Computed values

* HfTa2P (Cmcm), (130) surface, ending in P over Hf: DFT-r2SCAN WF 4.19 eV
* MnZr$_2$Se$_4$ (No. 12), (100) surface plane, outermost layer a half layer of Mn, subsurface 2 Se: DFT-r2SCAN WF 3.31 eV
* cubic Laves phase LaRu$_2$, (111) surface plane, outermost layer La, subsurface 3 Ru: DFT-r2SCAN WF 1.90 eV
* DyPtP (P-6m2), (10-10) surface, ending in P over Dy: DFT-r2SCAN WF 4.96 eV
* HfZrMnRh (P4mm), (100) surface, ending in half a plane of HfZr over MnRh: DFT-r2SCAN WF 3.44 eV
* Ca$_2$PdPtSn$_4$ (No. 38), (100) surface plane, outermost layer Sn, subsurface CaPt: DFT-r2SCAN WF 4.14 eV
* La2Mg4PtAg (Amm2), (100) surface, ending in LaAg over Mg: DFT-r2SCAN WF 3.03 eV
* NbV$_2$B$_4$ (No. 71), (011) surface plane, outermost layer B, subsurface B and V: DFT-r2SCAN WF 4.70 eV
* LaPd4Sb (Cmmm), (010) surface, ending in half a plane of LaSb over Pd: DFT-r2SCAN WF 3.65 eV
* YMgAu$_2$ (No. 225), (100) surface plane, outermost layer a half layer of Au, subsurface YMg: DFT-r2SCAN WF 4.13 eV
* BaZn$_2$Sn$_2$ (No. 129), (112) surface plane, outermost layer ZnSn, subsurface Ba$_2$Zn$_2$Sn$_2$: DFT-r2SCAN WF 3.69 eV
* Pt$_2$Si (No. 189), (0001) surface plane, outermost layer Pt$_3$Si$_2$, subsurface Pt$_3$Si: DFT-r2SCAN WF 5.05 eV; vs experiment: Pt2Si (I4/mmm): work function 5.17 eV (photoemission in ultrahigh vacuum)